When Sc2AuGa3 (P3m1) is calculated with LDA (remark: doubtful: it includes the strain energy of another functional's geometry), the energy of formation is -0.75 eV/atom.
We ran PET-MAD-S 1.6+D3(BJ) (machine-learned potential) on demicheleite-(Br) (BiSBr) (Pnma) (+2.4% biaxial strain in the (010) plane) and found that its volume is 28.6 Å³/atom. Measurements on unstrained BiSBr (Pnma) find a volume of 26.00 Å³/atom (diffraction).
When α-CaF2 (under biaxial strain of -3% in the (110) plane) is calculated with HSE06, the density is 3.286 g/cm³, the mean distance to the nearest neighbour is 2.308 Å, the shortest distance from Ca to its first shell of neighbours is 2.308 Å, the longest distance from Ca to its first shell of neighbours is 2.375 Å and the strain normal to the (110) plane is 2.618 %. In experiments on unstrained CaF2 (fluorite, Fm-3m), the density is 3.2 g/cm³ (specific gravity).
When C3H20N4S10 (Fmm2, #42) (pressure: 1.5 GPa) is calculated with PBEsol+D3, the computed band gap is 1.60 eV.
We ran optPBE-vdW on Cu2PtNiAl4 (P4/mmm, #123) and found that its density of states within about 0.4 eV of the Fermi level is 0.237 states/eV per atom.
When Cd3Be5Te8 (R3m, #160) is calculated with PET-MAD-S 1.6 (machine-learned potential), the volume is 27.1 Å³/atom.
We ran HSE06+D3(BJ) on Pt3TiTeSe7 (Cm, #8) and found that its density of states within about 0.4 eV of the Fermi level is 0.076 states/eV per atom.
When tetragonal SrSnO3 (I4/mcm) (-3.6% uniaxial strain along [110]) is calculated with PBEsol, the mean electron mass is 0.30 m_e.
When LiNCO (R3m, #160) is calculated with PBEsol (remark: without LO-TO splitting), the top optical phonon is 2255 cm-1.
We ran MACE-MPA-0 (machine-learned potential) on Mg3CuO4 (R-3m, #166) and found that its lowest optical phonon at the zone centre (negative if imaginary) is -93.56 cm⁻¹.
When SrMnP (P4/nmm, #129) (pressure: 1.5 GPa) is calculated with PBEsol, the net moment is 0.51 μB/atom.
We ran PET-OMat-S (machine-learned potential) on BaAg2P2 (I4/mmm, #139) and found that its energy of formation is -0.46 eV/atom.
When V5Pd2 (I4/mmm, #139) (fixed Ta5Pd2 cell) is calculated with r²SCAN, the mean distance to the nearest neighbour is 2.725 Å and the mean distance from the V site to its first shell of neighbours is 2.925 Å.
When 1T-PdSe2 is calculated with PET-OMAD-S (machine-learned potential) (remark: doubtful: it relaxed to a cell whose proportions differ from the given one's by over 8%), the volume is 19.0 Å³/atom. Measurements on PdSe2 (Pbca) find a volume of 21.20 Å³/atom (diffraction).
When Mg3Zn3S5Se (P1) (-2.4% uniaxial strain along [100]) is calculated with PET-OMAD-S (machine-learned potential), the volume is 21.2 Å³/atom.
We ran PET-MAD-S 1.6 (machine-learned potential) on RbLiH2Br2Cl2 (P1) and found that its bulk modulus is 12 GPa.
When C2N2Se2 (P212121, #19) is calculated with MN12-SX, the computed smallest direct gap is 3.551 eV.
When InVO4 (I41/a, #88) (sheared by +4.5% between the [100] and [001] axes) is calculated with WC, the computed smallest direct gap is 1.768 eV.
When SrLuFe2O5 (P4/mmm, #123) is calculated with r²SCAN, the energy of formation is -2.48 eV/atom.
We ran r²SCAN on α-cristobalite GeO2 (P41212) (+3.6% shear strain between [100] and [001]) and found that its mean electron mass is 0.44 m_e.
When ScCuO3 (R-3c) is calculated with WC, the density of states within about 0.2 eV of the Fermi level is 0.258 states/eV per atom.
We ran r²SCAN on Nb5Mn4Ru (P4/mmm, #123) (under biaxial strain of +2% in the (001) plane) and found that its volume is 14.9 Å³/atom.
We ran r²SCAN on H4MnO2Cl2 (C2/m, #12) (remark: not the ground state; doubtful) and found that its mean electron mass is 2.04 m_e.
When Rb2ReCl6 (Fm-3m, #225) (fixed K2ReCl6 cell) is calculated with HSE06, the net moment is 0.33 μB/atom.